Calculated properties

Crystal; Space group; Case; Theory; Remark; Volume [Å³/atom]; expt.
InCuNi2; I4/mmm, #139; -; GGA-PBEsol; -; 13; -
NiYB2; Amm2, #38; at 6 GPa; LDA; -; 12; -
InAg3Sr2; Cm, #8; -; GGA-PBEsol; -; 26; -
AuLiBa2As2; P-6m2, #187; (10-10) in-plane biaxial strain of +2%; HISS+SOC; -; 28; -
diamond (C); -; [111] axis strained uniaxially by +2.4%; r2SCAN+D4; -; 6; unstrained C (Fd-3m): volume 5.67 Å³/atom (303 K, diffraction)
chalcopyrite MgSiP2; I-42d, #122; [001] axis strained uniaxially by -0.75%; GGA-PBEsol; -; 21; unstrained MgSiP2 (I-42d): volume 20.65 Å³/atom (diffraction)
TaLi3Se4; P-43m, #215; -; r²SCAN; -; 31; -
In2B3N5; I-4m2, #119; at 2 GPa; r2SCAN50+SOC; -; 9; -
PdHf2H2; I4/mmm, #139; -; GGA-PBEsol; -; 12; -
InAgZr2; Cmmm, #65; -; MS0; -; 21; -
Al4PSb3; P-4m2; -; r²SCAN; -; 27; -
ordered CaAg3Al0.5Ga1.5; P-6m2, #187; -; HSE; -; 20; -
Ru2Ni; P-62m; -; MACE-MPA-0 (machine-learned potential); -; 13; -
ordered Ge0.5Sn0.5S0.75Se0.25; R3m, #160; -; r²SCAN; doubtful: it relaxed to a cell whose proportions differ from the given one's by over 8%; 24; -
Bi2LaO4Br; P4/mmm, #123; [100] axis strained uniaxially by -0.8%; GGA-PBEsol; -; 18; -
SrMgPdGe2; I-4m2; -; r²SCAN; -; 21; -
NbTi3C; Pm-3m, #221; -; HSE; -; 15; -
MgZnY4Sc2N2; I4/mmm; -; r²SCAN; -; 21; -
HfCdF6; Fm-3m, #225; -; GGA-PBEsol; -; 19; -
ordered In2Sb0.5As0.5Bi; I-4, #82; -; MACE-MPA-0 (machine-learned potential); -; 36; -
SnSi7; Amm2; -; r²SCAN; -; 22; -
Sr3SSe2; P-3m1, #164; [1-100] axis strained uniaxially by +1%; PET-MAD-S 1.6 (machine-learned potential); -; 30; -
AsS5F; P1, #1; -; HSE06+D3(BJ); -; 22; -
ordered PdIn0.5Al0.5; P4/mmm, #123; -; r²SCAN; -; 16; -
TaCrSrBaO6; F-43m, #216; -; SevenNet-l3i5 (machine-learned potential); not the ground state; 13; -
GaTa2C MAX phase; -; (0001) in-plane biaxial strain of +2.4%; SevenNet-l3i5 (machine-learned potential); -; 15; -
Ba2Sb2O5; P21/c; -; r²SCAN; -; 18; -
AlNiRuSc; F-43m, #216; -; BLYP; -; 15; -
CsPN2; Fd-3m, #227; -; SCAN; -; 14; -
1T-HfSe2; -; -; HSE06+D3; -; 26; -
In2ZnSc3; P4/mmm, #123; -; GGA-PBEsol; -; 20; -
CdPtSn2O6; Cmmm; at 3 GPa; r²SCAN; -; 12; -